r2SCAN run on ZrAuGa (C2/m) finished: lattice constant a = 10.10 Å, unit-cell parameter b = 4.317 Å, lattice parameter c = 6.588 Å, crystallographic density Dx = 10.83 g/cc, average nearest-neighbour interatomic distance = 2.658 Å, β (conventional cell) = 130.2 deg
r2SCAN run on B4PAsSb2 (I-42m) finished: lattice constant a = 4.946 Å, lattice parameter c = 9.973 Å, crystallographic density Dx = 5.344 g/cc, average nearest-neighbour interatomic distance = 2.078 Å, shortest Sb–neighbor distance in the first coordination shell = 2.231 Å, distance from Sb to its farthest first-shell neighbor = 2.231 Å
r2SCAN+rVV10 run on trigonal Hf2PtS8Sn (P3m1) finished: lattice constant a = 3.613 Å, lattice parameter c = 22.95 Å, crystallographic density Dx = 5.935 g/cc, average nearest-neighbour interatomic distance = 2.510 Å
r2SCAN run on tetragonal Ag8Al (I4/mmm) finished: lattice constant a = 8.640 Å, lattice parameter c = 4.103 Å, crystallographic density Dx = 9.651 g/cc, average nearest-neighbour interatomic distance = 2.845 Å
PBEsol run on NbIrZn (Cmcm) finished: lattice constant a = 4.227 Å, unit-cell parameter b = 8.645 Å, lattice parameter c = 5.079 Å, crystallographic density Dx = 12.54 g/cc, average nearest-neighbour interatomic distance = 2.593 Å
r2SCAN run on Ba2MgBi2 (Cmc21) finished: lattice constant a = 5.013 Å, unit-cell parameter b = 18.75 Å, lattice parameter c = 8.641 Å, crystallographic density Dx = 5.863 g/cc, average nearest-neighbour interatomic distance = 3.201 Å, mean interatomic distance between magnesium and its 4 nearest neighbouring atoms = 3.049 Å
HSE06 run on trigonal ordered In0.25Al0.75Sb (P3m1), +3% biaxial strain in the (11-20) plane finished: lattice constant a = 4.496 Å, lattice parameter c = 14.99 Å, crystallographic density Dx = 4.424 g/cc, average nearest-neighbour interatomic distance = 2.726 Å, shortest In–neighbor distance in the first coordination shell = 2.796 Å, distance from In to its farthest first-shell neighbor = 2.896 Å
r2SCAN run on hexagonal BaSi2 (P6/mmm), -1% biaxial strain in the (11-20) plane finished: lattice constant a = 4.103 Å, lattice parameter c = 5.065 Å, crystallographic density Dx = 4.297 g/cc, average nearest-neighbour interatomic distance = 2.737 Å, shortest Ba–neighbor distance in the first coordination shell = 3.448 Å, distance from Ba to its farthest first-shell neighbor = 3.493 Å [lab value: unstrained BaSi2 (P6/mmm): a = 4.39, c = 4.83 Å (diffraction); unstrained BaSi2 (orthorhombic BaSi2 type, Pnma): density = 3.54 g/cm³]
r2SCAN run on tetragonal Co2NbSi2Ta (P-4m2), +1.5% biaxial strain in the (001) plane finished: lattice constant a = 4.016 Å, lattice parameter c = 5.540 Å, crystallographic density Dx = 8.325 g/cc, average nearest-neighbour interatomic distance = 2.439 Å, shortest Ta–neighbor distance in the first coordination shell = 2.440 Å, distance from Ta to its farthest first-shell neighbor = 2.440 Å
r2SCAN run on hexagonal HfN2W (P-6m2) finished: lattice constant a = 3.634 Å, lattice parameter c = 4.389 Å, crystallographic density Dx = 12.91 g/cc, average nearest-neighbour interatomic distance = 2.098 Å, mean interatomic distance between tungsten and its 5 nearest neighbouring atoms = 2.137 Å
r2SCAN run on SrAlInSnO6 (R3), -1% biaxial strain in the (11-20) plane finished: lattice constant a = 5.279 Å, lattice parameter c = 17.54 Å, crystallographic density Dx = 5.188 g/cc, average nearest-neighbour interatomic distance = 2.026 Å, shortest In–neighbor distance in the first coordination shell = 2.089 Å, distance from In to its farthest first-shell neighbor = 2.290 Å
r2SCAN run on rhombohedral ordered Mg0.4Cd0.6S (R3m), +1.5% biaxial strain in the (0001) plane finished: lattice constant a = 4.158 Å, lattice parameter c = 49.50 Å, crystallographic density Dx = 3.671 g/cc, average nearest-neighbour interatomic distance = 2.499 Å, shortest Cd–neighbor distance in the first coordination shell = 2.546 Å, distance from Cd to its farthest first-shell neighbor = 2.555 Å
r2SCAN run on tetragonal AgHfSc4 (P4/mmm) finished: lattice constant a = 3.225 Å, lattice parameter c = 13.21 Å, crystallographic density Dx = 5.635 g/cc, average nearest-neighbour interatomic distance = 3.066 Å
r2SCAN run on orthorhombic N2O3Zr3 (Cmcm) finished: lattice constant a = 4.048 Å, unit-cell parameter b = 10.64 Å, lattice parameter c = 10.65 Å, crystallographic density Dx = 5.064 g/cc, average nearest-neighbour interatomic distance = 2.105 Å
r2SCAN run on LiScAgGa (I-4m2) finished: lattice constant a = 4.533 Å, lattice parameter c = 6.409 Å, crystallographic density Dx = 5.788 g/cc, average nearest-neighbour interatomic distance = 2.775 Å, mean interatomic distance between gallium and its 8 nearest neighbouring atoms = 2.775 Å
r2SCAN run on monoclinic I4In2Sr (C2/m), at 1 GPa finished: lattice constant a = 15.10 Å, unit-cell parameter b = 4.715 Å, lattice parameter c = 10.28 Å, crystallographic density Dx = 4.786 g/cc, average nearest-neighbour interatomic distance = 3.219 Å, shortest In–neighbor distance in the first coordination shell = 3.178 Å
HSE06 run on chalcopyrite AgGaSe2, +2.4% uniaxial strain along [110] finished: lattice constant a = 6.102 Å, lattice parameter c = 10.88 Å, crystallographic density Dx = 5.506 g/cc, average nearest-neighbour interatomic distance = 2.487 Å, shortest Se–neighbor distance in the first coordination shell = 2.426 Å, distance from Se to its farthest first-shell neighbor = 2.694 Å [lab value: unstrained AgGaSe2 (I-42d): density = 5.71 g/cm³ (single crystal); unstrained AgGaSe2 (chalcopyrite, I-42d): a = 5.973, c = 10.88 Å]
r2SCAN+D3(BJ) run on orthorhombic BiF2S2Sb (Pmn21) finished: lattice constant a = 3.847 Å, unit-cell parameter b = 6.759 Å, lattice parameter c = 8.625 Å, crystallographic density Dx = 6.410 g/cc, average nearest-neighbour interatomic distance = 2.430 Å
r2SCAN run on orthorhombic CaS3Sn (Pnma) finished: lattice constant a = 7.032 Å, unit-cell parameter b = 9.593 Å, lattice parameter c = 6.638 Å, crystallographic density Dx = 3.782 g/cc, average nearest-neighbour interatomic distance = 2.608 Å
r2SCAN run on orthorhombic AlTa2Zn (Amm2) finished: lattice constant a = 4.112 Å, unit-cell parameter b = 2.980 Å, lattice parameter c = 10.59 Å, crystallographic density Dx = 11.63 g/cc, average nearest-neighbour interatomic distance = 2.623 Å, shortest Ta–neighbor distance in the first coordination shell = 2.751 Å
PBEsol run on trigonal S2SeZn3 (P3m1), +3% biaxial strain in the (0001) plane finished: lattice constant a = 3.970 Å, lattice parameter c = 9.273 Å, crystallographic density Dx = 4.451 g/cc, average nearest-neighbour interatomic distance = 2.355 Å, shortest Se–neighbor distance in the first coordination shell = 2.437 Å, distance from Se to its farthest first-shell neighbor = 2.445 Å
r2SCAN run on rhombohedral Cu3Mg2S4Te (R3m), +1.5% uniaxial strain along [0001] finished: lattice constant a = 3.823 Å, lattice parameter c = 49.92 Å, crystallographic density Dx = 3.903 g/cc, average nearest-neighbour interatomic distance = 2.348 Å, shortest Te–neighbor distance in the first coordination shell = 2.745 Å, distance from Te to its farthest first-shell neighbor = 2.923 Å
r2SCAN run on V (Im-3m) finished: lattice constant a = 2.986 Å, crystallographic density Dx = 6.356 g/cc, average nearest-neighbour interatomic distance = 2.586 Å, mean interatomic distance between vanadium and its 8 nearest neighbouring atoms = 2.586 Å [lab value: a = 3.039 Å (bcc, 298 K), density = 6.09 g/cm³ (298 K, X-ray density)]
r2SCAN run on Ca2BeN2 (I4/mmm) finished: lattice constant a = 3.553 Å, lattice parameter c = 11.52 Å, crystallographic density Dx = 2.678 g/cc, average nearest-neighbour interatomic distance = 1.892 Å